Calculated properties

[PET-OMat-S (machine-learned potential)] ZrTaTi2Ge2 (space group P4mm): min. optical phonon freq. at Γ (imag. as negative) = 99.32 cm-1
[PET-OMAD-S (machine-learned potential)] YNbN2 (space group P6_3/mmc): elastic stiffness c44 = 167.7 GPa, isotropic Poisson ratio (VRH) = 0.224, isotropic aggregate VP = 7.674 km/s, transverse wave speed cT in a polycrystalline solid = 4.576 km/s, ΘD (elastic) = 660.5 K
[PBEsol] Ga6P2AsSb3 (space group P3m1): compression modulus = 62 GPa
[WC] TiRuAs (space group P-62m): density of states within about 0.2 eV of the Fermi energy = 0.779 states/eV per atom
[CHGNet 0.3.0 (machine-learned potential)] TiTa2Nb3 (space group P4/mmm), -3% uniaxial strain along [110]: min. optical phonon freq. at Γ (imag. as negative) = 29.68 cm-1
[PBEsol] sodium cadmium phosphate (NaCdPO4) (space group I-4), +3% biaxial strain in the (100) plane, other dimensions held (remark: without LO-TO splitting): maximum zone-center phonon frequency (no LO-TO splitting) = 975 cm-1
[r2SCAN] ZrPd2Cu (space group I4/mmm): mass density = 9.849 g/cm^3, mean nearest-neighbour distance = 2.791 Å, a-axis length = 3.978 Å, length of lattice vector c = 7.834 Å, avg. NN distance at the Cu site (12 neighbors) = 2.798 Å
[r2SCAN] Y2Lu2O (space group P4/mmm): formation energy from the elements = -1.17 eV atom⁻¹
[r2SCAN] Cs2ThBr5I (space group I4mm), -1.6% uniaxial strain along [100]: total energy per atom referenced to zero strain = 0.498 meV atom⁻¹, uniaxial stress (tension positive) = -0.247 GPa
[PBEsol] V2FeNi9 (space group Immm): formation energy from the elements = -0.19 eV atom⁻¹
[MACE-MPA-0 (machine-learned potential)] Zr4CN3 (space group Pm): formation energy from the elements = -1.22 eV atom⁻¹
[r²SCAN+rVV10] Li2TeBr6 (space group R-3): reciprocal of the direction-averaged inverse hole effective mass = 1.960 m₀
[HSE06] Ca3GeF2 (space group Cmcm) (remark: without LO-TO splitting): maximum zone-center phonon frequency (no LO-TO splitting) = 441 cm-1
[r²SCAN+D3(BJ)-ATM] Ti3Al (space group I4/mmm): calculated VBM–CBM gap = 0.00 eV [experiment: Ti3Al (P63/mmc): band gap 0 eV (metallic, no gap)]
[PBEsol] SrPbSb2O4Cl2 (space group Amm2): compression modulus = 55 GPa
[WC] Ba2CN2BrCl (space group Cm): ΔH_mix relative to Ba2CN2Br2 (C2/m) and Ba2CN2Cl2 (C2/m) = 5.7 meV atom⁻¹
[rVV10] TiSe3 (space group P21/m): min. optical phonon freq. at Γ (imag. as negative) = 39.70 cm-1
[HSEsol] Li3Ga (space group Fm-3m) (remark: without LO-TO splitting): maximum zone-center phonon frequency (no LO-TO splitting) = 391 cm-1
[PET-OMAD-S (machine-learned potential)] NbCuNi6 (space group Cmmm), -1% biaxial strain in the (001) plane: total energy per atom referenced to zero strain = 2.621 meV atom⁻¹, ⟨σ∥⟩ (tension positive) = -3.669 GPa
[r2SCAN] silver indium selenide (AgInSe2) (space group R-3m), -1.5% biaxial strain in the (11-20) plane (remark: without LO-TO splitting): maximum zone-center phonon frequency (no LO-TO splitting) = 178 cm-1 [experiment: unstrained AgInSe2 (I-42d): highest zone-centre phonon 219 cm⁻¹ (single crystal, polarised far-infrared reflectivity at room temperature)]
[LDA] CsRbOsO4 (space group I-4): mean clamped-ion dielectric constant = 2.518, isotropically averaged refractive index n(λ → ∞) = 1.587
[PBEsol] YCd2SbO6 (space group R3): min. optical phonon freq. at Γ (imag. as negative) = 86.56 cm-1, mean clamped-ion dielectric constant = 4.667, isotropically averaged refractive index n(λ → ∞) = 2.160
[BEEF-vdW] Ca2Sn3Al (space group Cm), on the lattice of Ca2Ga3Al: density of states within about 0.2 eV of the Fermi energy = 0.457 states/eV per atom
[GW (G0W0@r²SCAN)] ordered Mg0.5Cd0.5Te (space group P-4m2), +2.4% biaxial strain in the (001) plane: calculated VBM–CBM gap = 2.53 eV